Computed values

PBEsol gives WMoO₆ (P2₁) (uniaxial strain ε = +3% along [010]) a calculated smallest valence-to-conduction band gap at the same k-point of 1.276 eV.
In experiments on BN (hexagonal (h-BN), P63/mmc), the smallest direct gap is 6.45 eV (film, doped, 300 K, photocurrent excitation spectroscopy). HSE06@PBE gives wurtzite boron nitride (-1% isotropic strain within the (112̄0) plane) a calculated smallest valence-to-conduction band gap at the same k-point of 9.998 eV.
GLLB-SC gives TlBe₂BO₃F₂ (R32) a calculated smallest valence-to-conduction band gap at the same k-point of 8.358 eV.
Experimentally, WSSe (alloy, P63/mmc) has an optical gap of 1.77 eV (1 layer, micro-photoluminescence peak). HSE06@PBE gives WSSe (R3m) a calculated smallest valence-to-conduction band gap at the same k-point of 2.389 eV.
PBE0@PBE gives HfZrO4 (P4/mmm) a calculated smallest valence-to-conduction band gap at the same k-point of 6.007 eV.
PBEsol gives CdZn₄S₄Se (R3m) (+1.5% isotropic strain within the (0001) plane) a calculated smallest valence-to-conduction band gap at the same k-point of 1.355 eV.
LDA predicts that KAgBr₂ (P3̄m1) (+1.5% isotropic strain within the (0001) plane) has a calculated smallest valence-to-conduction band gap at the same k-point of 2.133 eV.
GFN1-xTB (tight binding) gives W2SSe3 (C2/m) (+3% biaxial strain in the (100) plane) a calculated smallest valence-to-conduction band gap at the same k-point of 1.612 eV.
PBEsol gives Cs₂ClBr (P4/mmm) (-3% isotropic strain within the (001) plane) a calculated smallest valence-to-conduction band gap at the same k-point of 4.697 eV.
TPSS predicts that Pb₂TiSnO₆ (Pmm2) has a calculated smallest valence-to-conduction band gap at the same k-point of 2.382 eV.
In experiments on unstrained Sb2Se3 (Pnma), the smallest direct gap is 1.22 eV. LDA gives Sb2Se3 (Pnma) (-1% biaxial strain in the (100) plane) a calculated smallest valence-to-conduction band gap at the same k-point of 0.702 eV.
PBEsol gives CdZn3S2Te2 (Cmm2) a calculated smallest valence-to-conduction band gap at the same k-point of 0.650 eV.
When unstrained CdS (wurtzite, P63mc) is measured, the band gap is 2.53 eV (300 K). LDA predicts that wurtzite cadmium sulphide (P6₃mc) (+1.2% isotropic strain within the (0001) plane) has a calculated smallest valence-to-conduction band gap at the same k-point of 1.021 eV.
PBEsol gives K₄ZnP₂ (R3̄m) (+0.5% isotropic strain within the (0001) plane) a calculated smallest valence-to-conduction band gap at the same k-point of 1.051 eV.
AM05 predicts that MgLu₂Se₄ (Fd3̄m) has a calculated smallest valence-to-conduction band gap at the same k-point of 1.408 eV.
HSEsol predicts that BiSb₃Se₄Te₂ (Pm) (+1.5% isotropic strain within the (001) plane) has a calculated smallest valence-to-conduction band gap at the same k-point of 0.490 eV.
HSE03 predicts that Zn₄SeTe₃ (P4̄m2) has a calculated smallest valence-to-conduction band gap at the same k-point of 1.924 eV.
rSCAN gives MgSe2 (P63/mmc) a calculated smallest valence-to-conduction band gap at the same k-point of 0.316 eV.
r2SCAN predicts that HfZr₃O₈ (P4/mmm) (at a pressure of 7.5 GPa) has a calculated smallest valence-to-conduction band gap at the same k-point of 4.035 eV.
MS2 predicts that strontium metavanadate (Fm3̄m) has a calculated smallest valence-to-conduction band gap at the same k-point of 0.184 eV.
As measured, unstrained ZrTiO4 (alloy, Pbcn) has a band gap of 3.65 eV (diffuse reflectance at room temperature). HSE06 predicts that zirconium titanate (I4̄m2) (+1.5% isotropic strain within the (001) plane) has a calculated smallest valence-to-conduction band gap at the same k-point of 3.814 eV.
PBEsol gives KBiSn₂O₆ (Fm3̄m) a calculated smallest valence-to-conduction band gap at the same k-point of 1.236 eV.
HSEsol gives sinoite (disilicon dinitride oxide) (at a pressure of 16 GPa) a calculated smallest valence-to-conduction band gap at the same k-point of 7.725 eV.
r2SCAN predicts that YGaN2 (Pmc21) (on the lattice of InGaN2) has a calculated smallest valence-to-conduction band gap at the same k-point of 2.521 eV.